Simulation summary

Calculations on SSeTa in P-6m2 with PBE+D3(BJ) yield a density of 8.176 g/cc, a mean distance to the closest neighbouring atom of 2.520 Å, a cell parameter a of 3.362 Å and a unit-cell edge length c of 24.23 Å.
With WC, we obtain for HfNiSi2 in P4/mmm a density of states within about 0.2 eV of the Fermi energy of 0.459 states/eV per atom and a mean Fermi speed of 5.137 10⁵ m/s.
Calculations on C2Cu3Pr in P6/mmm with PET-OMat-S (machine-learned potential) yield a softest optical mode frequency at q = 0 (negative if unstable) of 105.4 cm^-1.
Calculations on ordered In0.5Ga0.5S0.125Se0.875 in P3m1 (-1.5% (0001) biaxial strain) with PBE+D3(BJ) yield a V/N of 25.9 Å³/atom.
With PBE, we obtain for CoCuMoNi in I-4m2 (+1.5% [110]/[001] shear strain) a mean distance to the closest neighbouring atom of 2.538 Å, a minimum distance from Cu to its nearest neighbors of 2.538 Å and a longest Cu–neighbour distance in the first coordination sphere of 2.618 Å.
With PBEsol, we obtain for a two-dimensional crystal of HfSe2 (in-plane strain: +1%, biaxial) an ionization potential of 6.36 eV.
Calculations on orthorhombic perovskite BaO3Ti (under uniaxial strain of +1.5% in the [010] direction) with PET-OMat-S (machine-learned potential) yield a V/N of 13.8 Å³/atom. In experiments on unstrained BaO3Ti (Amm2), the volume is 12.87 Å³/atom (diffraction).
Calculations on HfN3NbZr in Imm2 (under uniaxial strain of +1% in the [100] direction) with PET-MAD-S 1.6 (machine-learned potential) yield a strain energy of 0.820 meV atom⁻¹ and a uniaxial stress (tension positive) of 2.322 GPa.
Calculations on BiILuNa in P4/mmm with MACE-MPA-0 (machine-learned potential) yield a GH of 18.78 GPa, a Hill-averaged Young's modulus of 47.80 GPa, a C11 of 66.76 GPa, a C12 of 39.35 GPa, a C13 of 12.09 GPa and a C33 of 60.79 GPa.
With MACE-MPA-0+D3(BJ) (machine-learned potential), we obtain for β-GaS in P6_3/mmc (-1.5% (0001) biaxial strain) a softest optical mode frequency at q = 0 (negative if unstable) of 24.51 cm^-1.
With r2SCAN, we obtain for fcc Ir in Fm-3m (remark: doubtful) a mean distance to the closest neighbouring atom of 2.724 Å and an average distance from the Ir site to its 12 nearest neighbors of 2.724 Å.
Calculations on AgLiO6Ta2 in R3 with PBEsol (remark: doubtful: it includes the strain energy of another functional's geometry) yield a formation energy per atom of -2.38 eV per atom.
With PBE, we obtain for HfO8Si2Sn in I-4m2 a V/N of 11.0 Å³/atom.
Calculations on AgInI4 in R-3m with PBE+D3(BJ) yield a V/N of 33.4 Å³/atom.
With PBEsol, we obtain for Pt2Ni2GeSi3 in Pm (-0.8% biaxial strain in the (100) plane) (remark: doubtful) a strain energy of 1.403 meV atom⁻¹.
With PBEsol, we obtain for ordered CoPdSi0.5Ge0.5 in P3m1 (uniaxial strain ∥ [0001]: -2.25%, transverse dimensions constant) a density of states within about 0.2 eV of the Fermi energy of 0.658 states/eV per atom, a strain energy of 4.005 meV atom⁻¹ and a uniaxial stress (tension positive) of -4.446 GPa.
With PBE0@PBE, we obtain for Al3BIn2N6 in Cm a theoretical energy gap of 3.37 eV.
Calculations on Ag2Cd in I4/mmm with PBEsol yield a density of states within about 0.2 eV of the Fermi energy of 0.269 states/eV per atom.
Calculations on Sr2MoTiO6 in P4/mmm with PET-OMat-S (machine-learned potential) yield a GH of 80.21 GPa, a Hill-averaged Young's modulus of 205.5 GPa, a C11 of 281.4 GPa, a C12 of 107.8 GPa, a C13 of 89.84 GPa and a C33 of 272.8 GPa.
Calculations on CoFeN2 in P-4m2 (+0.8% (001) biaxial strain) with PBE (remark: without LO-TO splitting) yield a top zone-centre optical mode of 646 cm^-1.
With PBE, we obtain for a sheet of WHfS3Se (on the lattice of WMoS3Se) a density of states within about 0.2 eV of the Fermi energy of 0.479 states/eV per atom.
With r2SCAN, we obtain for Cu2InGaO4 in P-3m1 a theoretical energy gap of 0.80 eV.
Calculations on Cu3MgO4 in P3m1 with PET-OMat-S (machine-learned potential) (remark: without LO-TO splitting) yield a top zone-centre optical mode of 564 cm^-1.
Calculations on BeCd2 in Amm2 with PBE yield a formation energy per atom of 0.28 eV per atom.